{"formula": "Li3(NH2)2Br", "sg": "C2", "xc": "HSE06+D3", "ΔEf [eV/atom]": -0.78}
{"formula": "Ga2Mg2CaN4", "sg": "No. 12", "xc": "r²SCAN", "ΔEf [eV/atom]": -0.84}
{"formula": "BiI3-type vanadium(III) bromide", "xc": "r2SCAN+rVV10", "ΔEf [eV/atom]": -1.16, "experiment": "formation enthalpy -433.5 kJ/mol (298 K)"}
{"formula": "ScAgRb2Cl6", "sg": "No. 225", "xc": "r2SCAN+rVV10", "ΔEf [eV/atom]": -2.12}
{"formula": "AuLaO2", "sg": "No. 166", "xc": "r²SCAN", "ΔEf [eV/atom]": -2.34}
{"formula": "Th3Si3Br2", "sg": "No. 12", "xc": "r2SCAN+rVV10", "ΔEf [eV/atom]": -1.07}
{"formula": "sodium azide", "sg": "No. 12", "xc": "HSE", "ΔEf [eV/atom]": -0.01, "experiment": "NaN3 (R-3m): formation enthalpy 21.7 kJ/mol, or 0.0562 eV/atom (298.15 K)"}
{"formula": "Zr2SrRaO6", "sg": "No. 123", "xc": "r2SCAN+rVV10", "ΔEf [eV/atom]": -3.60}
{"formula": "Al4OsMoLi2", "sg": "No. 123", "xc": "r²SCAN", "ΔEf [eV/atom]": -0.23}
{"formula": "Bi3Se4", "sg": "No. 166", "xc": "r²SCAN", "ΔEf [eV/atom]": -0.33, "experiment": "formation enthalpy -0.3028 eV/atom (powder, 298 K, EMF of concentration cells)"}
{"formula": "RhNb", "sg": "No. 123", "xc": "r²SCAN", "ΔEf [eV/atom]": -0.45}
{"formula": "LuScS3", "sg": "R3c", "xc": "r2SCAN+rVV10", "ΔEf [eV/atom]": -2.25}